DFT results

r2SCAN meta-GGA predicts that Sr2Ti6O13 (C2/m, monoclinic) has an E_form of -3.35 eV per atom. r2SCAN meta-GGA gives YZr5O12 (P1, triclinic) an E_form of -3.58 eV per atom. r2SCAN meta-GGA gives fergusonite YNbO4 (C2/c, monoclinic) an E_form of -3.46 eV per atom. r²SCAN+rVV10 gives SrMg2Bi2 (P-3m1, trigonal) an E_form of -0.75 eV per atom. r2SCAN meta-GGA gives CaMnFeGe2 (P4/nmm) an E_form of -0.40 eV per atom. r2SCAN meta-GGA gives K3GaF6 (Fm-3m, cubic) an E_form of -3.04 eV per atom. r2SCAN meta-GGA gives PuCu4Al (Cmmm, orthorhombic) an E_form of -0.21 eV per atom. r2SCAN meta-GGA gives NbGe2 (P6222) an E_form of -0.33 eV per atom. Experimentally, it has a formation enthalpy of -87.1 kJ/mol (hexagonal, 298 K, derived from disproportionation temperature and thermodynamic data). r2SCAN meta-GGA predicts that LiYRuH6 (F-43m) has an E_form of -0.62 eV per atom. r2SCAN meta-GGA predicts that GdZnGe (P63/mmc, hexagonal) has an E_form of -0.74 eV per atom. r2SCAN meta-GGA gives high-temperature BaSiO3 an E_form of -3.23 eV per atom. Experimentally, it has a formation enthalpy of -1628 kJ/mol (298 K, calorimetry). r2SCAN meta-GGA predicts that YTaN2 (Pnma) has an E_form of -1.63 eV per atom.